Computed values

Crystal; Space group; Theory; Energy of formation [eV/atom]; experiment
hexagonal Zr5Ge3; No. 193; HSE; -0.92; -
Heusler GaHfNi2; -; PBE0; -0.58; -
ZrW2O8; P213; vdW-DF-cx; -2.50; -
ReO3-type ScF3; -; r2SCAN+rVV10; -4.27; formation enthalpy -1629.2 kJ/mol (298 K)
tetragonal Cs5P5Se12; No. 81; vdW-DF-cx; -0.63; -
1T-PtS2; -; rVV10; -0.39; formation enthalpy -108.8 kJ/mol
monoclinic MoO2; P21/c; r2SCAN+D4; -2.15; formation enthalpy -587.9 kJ/mol (monoclinic, 298 K)
B2 NiGa; Pm-3m; LAK; -0.28; formation enthalpy -89.81 kJ/mol (powder, 298 K, direct synthesis calorimetry)